DFT results

[r2SCANh] rocksalt RbBr: ω_TO(Γ) = 87.9 cm⁻¹ [lab value: zone-centre TO phonon = 88 cm⁻¹ (infrared reflectivity oscillator fit)]
[r2SCANh] AlV4S8 (F-43m): calculated smallest direct gap = 1.16 eV
[r²SCAN] SrMgSnSe4 (Fdd2): formation energy from the elements = -1.29 eV per atom
[PET-OMAD, harmonic, on a structure that the potential relaxed and DFT didn't] rock-salt MgS (Fm-3m) (remark: without LO-TO splitting): highest optical phonon frequency at Γ = 251 cm⁻¹ [lab value: highest zone-centre phonon = 240 cm⁻¹ (infrared spectroscopy)]